{"formula": "Al₄Zr₂C₅", "sg": "R3̄m, No. 166", "case": "+0.5% axial strain in the [11̄00] direction", "xc": "DFT-PBEsol", "DOS near EF (about ±0.4 eV) [states/eV per atom]": 0.174, "strain energy [meV per atom]": 0.293, "uniaxial stress (tension positive) [GPa]": 1.639}
{"formula": "Bi₂SO₅", "sg": "P1, No. 1", "case": "at p = 5 GPa", "xc": "vdW-DF-cx", "volume [Å^3/atom]": 13.0}
{"formula": "DyCu₂Pb", "sg": "Fm3̄m, No. 225", "xc": "DFT-r2SCAN", "volume [Å^3/atom]": 18.9}
{"formula": "Li₂ZnSiTe₄", "sg": "I4̄, No. 82", "xc": "SCAN0", "computed direct gap Eg,dir [eV]": 3.565}
{"formula": "Zr₄AgIn₃", "sg": "P4/mmm, No. 123", "xc": "DFT-PBEsol", "remark": "without LO-TO splitting", "maximum zone-center phonon frequency (no LO-TO splitting) [cm⁻¹]": 195}
{"formula": "Cr₄CoNiB₄", "sg": "Pmmm, No. 47", "xc": "DFT-PBEsol", "DOS near EF (about ±0.2 eV) [states/eV per atom]": 0.665}
{"formula": "Sn2Si5C", "sg": "P3m1", "xc": "DFT-HSE06", "computed band gap Eg [eV]": 0.00}
{"formula": "YAgAl", "sg": "C2/m", "xc": "AM05", "remark": "doubtful: it includes the strain energy of another functional's geometry", "ΔHf [eV atom⁻¹]": -0.42}
{"formula": "CrGaF₆", "sg": "P3̄, No. 147", "xc": "DFT-r2SCAN", "volume [Å^3/atom]": 11.5}
{"formula": "CuZn₇", "sg": "R3̄m, No. 166", "xc": "MACE-MPA-0 (machine-learned potential)", "remark": "doubtful", "volume [Å^3/atom]": 14.3}
{"formula": "icosahedral boron arsenide (B₆As)", "case": "[0001]–[112̄0] shear strain: +2.25%", "xc": "MS2", "hole eff. mass (directional harmonic avg.) [m_0]": 0.577, "strain energy [meV per atom]": 2.721, "tangential stress [GPa]": 4.221}
{"formula": "LaNiSn", "sg": "P6̄2m, No. 189", "xc": "TPSS", "DOS near EF (about ±0.2 eV) [states/eV per atom]": 0.342}
{"formula": "Sc₄S", "sg": "Cmce, No. 64", "xc": "SevenNet-0 (machine-learned potential)", "bulk elastic modulus [GPa]": 73}
{"formula": "NaAl2S3I", "sg": "Cm", "case": "on the lattice of AgAl2S3I", "xc": "TASK", "computed direct gap Eg,dir [eV]": 3.801}
{"formula": "wurtzite magnesium telluride", "sg": "P6₃mc, No. 186", "xc": "rev-vdW-DF2", "volume [Å^3/atom]": 34.0, "experiment": "volume = 33.00 Å³/atom (diffraction)"}
{"formula": "Rb₂MoWCl₁₂", "sg": "R3̄m, No. 166", "case": "+4.5% equibiaxial strain in (0001)", "xc": "DFT-r2SCAN", "remark": "doubtful: the average over energy may be far from the value at the Fermi level itself, and can even change the other way", "DOS near EF (about ±0.4 eV) [states/eV per atom]": 0.467}